First-principles data

compound & symmetry & case & method & remark & result & observed \\
\hline
GaB$_5$N$_3$Sb$_3$ & C2 & - & HSE06@PBE & - & calculated bandgap 0.90 eV & - \\
Mn6GaSn & P-6m2 & no spin & DFT (PBEsol) & doubtful & DOS within ~0.2 eV of E$_F$ 2.195 states/eV per atom; energy relative to the FM-initialized state 128.1 meV per Mn atom & - \\
VPtSSe$_3$ & P3m1 & biaxially strained by -1.5% in the (0001) plane & PBE+D3(BJ) & - & atomic volume 19.1 Å³/atom & - \\
HfSnSi$_2$O$_8$ & I$\bar{4}$m2 & biaxially strained by -2.4% in the (001) plane & DFT (PBE) & - & minimum optical phonon frequency ω$_{min}$ at the Γ point (imaginary modes negative) 119.9 cm-1 & - \\
NiPdGe$_2$ & Pmn2$_1$ & biaxially strained by -1.5% in the (001) plane & r²SCAN+rVV10 & - & DOS within ~0.2 eV of E$_F$ 0.290 states/eV per atom & - \\
MgBr2 & - & sheet & TPSS & - & ionisation energy 7.38 eV & - \\
Y$_2$TaNbO$_8$ & C2 & - & mBJ & - & calculated bandgap 4.41 eV & - \\
LaGa$_3$ & Pm$\bar{3}$m & - & LDA+U & - & incompressibility 73 GPa & - \\
Cd3SSeTe & P3m1, trigonal & - & PET-MAD-S 1.6 (machine-learned potential) & - & Voigt–Reuss–Hill shear modulus 15.51 GPa; Hill-averaged Young's modulus 41.84 GPa; elastic stiffness constant C$_{11}$ 70.63 GPa; elastic stiffness constant C$_{12}$ 34.57 GPa; elastic stiffness constant C$_{13}$ 31.68 GPa; elastic stiffness constant C$_{33}$ 78.48 GPa & - \\
rutile titanium dioxide & - & biaxially strained by -1.5% in the (100) plane & rigid-ion Morse (force field) & - & elastic strain energy 6.266 meV/atom; average of the two in-plane principal stresses (tension taken as positive) -6.497 GPa & - \\
In$_2$PBr & - & 2D form, both in-plane lattice constants changed by -1.2% & DFT (PBEsol) & doubtful: the k-points may have missed a band edge, or a crossing of bands & ionisation energy 5.42 eV & - \\
SnSi3 & P-4m2 & -1.5% biaxial strain in the (001) plane & DFT (LDA) & without LO-TO splitting & highest optical phonon frequency at Γ 472 cm-1 & - \\
InAsSTe$_2$ & - & 2D form & PET-OMAD-S (machine-learned potential) & without LO-TO splitting & highest optical phonon frequency at Γ 236 cm-1 & - \\
K2TaBiO6 & P4/mmm & - & DFT (PBEsol) & - & ΔH$_f$ -1.95 eV atom⁻¹ & - \\
Si2GeSn & R3m & +1.5% biaxial strain in the (10-10) plane & DFT (PBE) & - & calculated bandgap 0.00 eV & - \\
Al2AsP & R3m & +0.5% biaxial strain in the (11-20) plane & DFT (PBE) & - & atomic volume 22.4 Å³/atom & - \\
Ni$_{12}$LiAl$_3$ & P4/mmm & - & PET-OMat-S (machine-learned potential) & - & Voigt–Reuss–Hill shear modulus 74.70 GPa; Hill-averaged Young's modulus 195.6 GPa; elastic stiffness constant C$_{11}$ 224.8 GPa; elastic stiffness constant C$_{12}$ 144.5 GPa; elastic stiffness constant C$_{13}$ 147.0 GPa; elastic stiffness constant C$_{33}$ 213.5 GPa & - \\
Cu$_2$AuAg & Pmm2 & biaxially strained by +1% in the (001) plane & DFT (PBEsol) & - & longest Ag bond length in the first coordination shell 2.778 Å; out-of-plane strain ε$_⊥$ for the (001) orientation -1.060 % & - \\
PdCuIn & P3m1 & cell parameters taken from AuCuIn & RPBE & - & DOS within ~0.2 eV of E$_F$ 0.378 states/eV per atom; mean Fermi velocity ⟨v$_F$⟩ 8.663 10⁵ m/s & - \\
HgMnSSe & Cm & biaxially strained by +1.5% in the (001) plane & PET-OMat-S (machine-learned potential) & doubtful & atomic volume 26.8 Å³/atom & - \\
hexagonal-diamond germanium & P6$_3$/mmc & biaxially strained by +1.5% in the (0001) plane, cell otherwise fixed & DFT (r2SCAN) & doubtful; without LO-TO splitting & highest optical phonon frequency at Γ 293 cm-1 & unstrained Ge (4-layer polytype, P63/mmc): highest zone-centre phonon 299 cm⁻¹ (powder, Raman) \\
alpha-MoSi2 & I4/mmm & - & LAK & - & DOS within ~0.2 eV of E$_F$ 0.063 states/eV per atom & - \\
AuGa2AlP4 & Pm & - & PET-OMat-S (machine-learned potential) & - & ΔH$_f$ -0.25 eV atom⁻¹ & - \\
magnesium metasilicate (MgSiO$_3$) & R32 & - & DFT (PBE) & without LO-TO splitting & highest optical phonon frequency at Γ 801 cm-1 & MgSiO3 (R-3): highest zone-centre phonon 802 cm⁻¹ (powder, 293 K, Raman spectroscopy) \\